| Compound | Space group | Case | expt. | Theory | Remark | Result |
|---|---|---|---|---|---|---|
| rock salt CaTe | - | - | - | GGA-PBEsol | - | modulus of rigidity (Hill average) 25.75 GPa; polycrystalline Young's modulus (Hill) 63.87 GPa; elastic stiffness coefficient c11 95.38 GPa; elastic stiffness coefficient c12 13.80 GPa; elastic stiffness coefficient c44 18.75 GPa |
| Si2GeSn | P-4m2 | -2.4% biaxial strain in the (001) plane | - | GGA-PBE | - | total energy per atom referenced to zero strain 11.08 meV/atom; avg. in-plane stress (+ = tension) -3.056 GPa |
| CuInO | Pma2, #28 | - | - | SevenNet-0 (machine-learned potential) | - | enthalpy of formation -0.54 eV per atom |
| NbZrSr₂O₆ | P4/mmm, #123 | - | - | r²SCAN | - | V/N 13.7 Å³ per atom |
| hcp Pb | - | - | - | r²SCAN | - | mean density of states in a window of roughly ±0.2 eV centred on E_F 0.521 states/eV per atom |
| Pt₂CoFe | P4/mmm, #123 | - | - | r²SCAN | - | mean density of states in a window of roughly ±0.2 eV centred on E_F 0.627 states/eV per atom; average band velocity magnitude at E_F 4.713 10⁵ m/s; spin polarization around the Fermi energy -53.63 %; highest spin magnetic moment among all atomic sites 3.210 μ_B |
| IrRuNb₂O₈ | Cmmm, #65 | +3% strain along the [010] axis, no transverse cell relaxation | - | GGA-PBE | - | mean density of states in a window of roughly ±0.4 eV centred on E_F 0.481 states/eV per atom; spin polarization around the Fermi energy -27.73 %; highest spin magnetic moment among all atomic sites 0.735 μ_B; total energy per atom referenced to zero strain 12.44 meV/atom; uniaxial tensile stress (negative in compression) 11.45 GPa |
| Hf2ZrTiO8 | Pm | +4.5% biaxial strain in the (010) plane | - | GGA-PBE | - | hole effective mass m_h* harmonically averaged over directions 1.246 m0 |
| GaInTe₂ | P-6m2, #187 | - | - | PBE0@PBE | - | calculated band-gap energy 1.38 eV |
| AlYO₃ | Cc, #9 | - | - | WC | - | effective mass of electrons 0.48 m0 |
| spinel ZnIn2O4 | Fd-3m | -1% biaxial strain in the (001) plane | - | GGA-PBE | - | theoretical density 6.486 g/cm3; mean nearest-neighbour (NN) spacing 2.091 Å; shortest bond length from O to its first coordination sphere 2.048 Å; maximum distance from O to its first-shell neighbors 2.217 Å; strain component in the direction normal to (001) 1.078 % |
| PtPd2Ni3Si3 | Amm2 | +1.12% shear strain between [010] and [001] | - | r²SCAN+rVV10 | - | calculated band-gap energy 0.00 eV |
| Zr2NiAuIn | Cmmm | - | - | AM05 | doubtful: the k-mesh, or the interpolation on it, may be too coarse | mean density of states in a window of roughly ±0.2 eV centred on E_F 0.584 states/eV per atom |
| hcp Al | P6₃/mmc, #194 | - | Al (Fm-3m): volume = 16.60 Å³/atom (diffraction) | PET-OMat-S (machine-learned potential) | - | V/N 16.5 Å³ per atom |
| PtNa₂O₃ | Fddd, #70 | ε_biax = -2% in the (001) plane | - | HSE06@PBE | - | calculated band-gap energy 3.11 eV |
| GdLaO₃ | P3m1, #156 | ε_biax = +2% in the (0001) plane | - | r²SCAN+rVV10 | - | highest spin magnetic moment among all atomic sites 6.758 μ_B |
| AlGaIn₂S₆ | R3, #146 | - | - | MACE-MPA-0 (machine-learned potential) | - | lowest optical-branch frequency at the BZ center (negative for an imaginary mode) 56.25 cm⁻¹ |
| VAlO₄ | I-4m2, #119 | ε_biax = -0.5% in the (100) plane | - | GGA-PBE | - | V/N 10.4 Å³ per atom |
| ZnMgO₂ | P4/mmm, #123 | - | Mg0.5Zn0.5O (alloy): band gap = 4.5 eV (film, metastable solid solution) | PBE0@PBE | - | calculated band-gap energy 4.22 eV |
| AlGaN₂ | P3m1, #156 | ε_[1-100] = +2.4%, uniaxial | - | GGA-PBE | - | total energy per atom referenced to zero strain 5.836 meV/atom; uniaxial tensile stress (negative in compression) 7.096 GPa |
| Ti₂SrBaO₆ | R3m, #160 | ε_biax = +1.5% in the (0001) plane | Ti2SrBaO6 (alloy, Pm-3m): smallest direct gap = 3.96 eV (film, optical transmittance) | PBE0 | - | calculated direct gap E_g,dir 4.377 eV |
| WTeO₆ | R-3, #148 | ε_biax = +1% in the (0001) plane | - | GGA-PBE | - | V/N 13.0 Å³ per atom |
| HfO₂ | C2/m, #12 | - | - | optB88-vdW | doubtful | hole effective mass m_h* harmonically averaged over directions 3.734 m0 |
| SnTiS₄ | Pc, #7 | at the lattice parameters of ZrSnS₄ | - | GGA-PBEsol | - | mean nearest-neighbour (NN) spacing 2.458 Å; ⟨d_NN⟩ (Ti site, 7-fold coordination) 2.542 Å |
| MoLa₂SbS₂ | P-4m2, #115 | - | - | GGA-PBE | - | enthalpy of formation -1.05 eV per atom |
| Zn2SSe | P-4m2 | +1.2% uniaxial strain along [001] | - | DFT-LDA | - | V/N 20.3 Å³ per atom |
| tetrataenite (FeNi) | - | - | volume = 11.49 Å³/atom (diffraction) | MACE-MPA-0 (machine-learned potential) | - | V/N 11.4 Å³ per atom |
| ZnCdSe₂ | P3m1, #156 | ε_[0001] = +0.5%, uniaxial | - | GGA-PBEsol | - | V/N 25.2 Å³ per atom |
| ZrMoSe₄ | P-6m2, #187 | ε_biax = -2% in the (0001) plane | - | DFT-LDA | - | V/N 21.1 Å³ per atom |
| CoPt₃GeSi₃ | Pm, #6 | - | - | MACE-MPA-0 (machine-learned potential) | - | bulk modulus B_0 185 GPa |
| AlIn₂ScO₆ | R3, #146 | - | - | MACE-MPA-0+D3(BJ) (machine-learned potential) | without LO-TO splitting | highest Γ-point phonon frequency 634 cm⁻¹ |
| Li₂NaRbO₂ | Pmn2₁, #31 | ε_[001] = +1.2%, uniaxial | - | GGA-PBEsol | - | maximum distance from Na to its first-shell neighbors 2.501 Å; average strain perpendicular to the loading direction -0.094 % |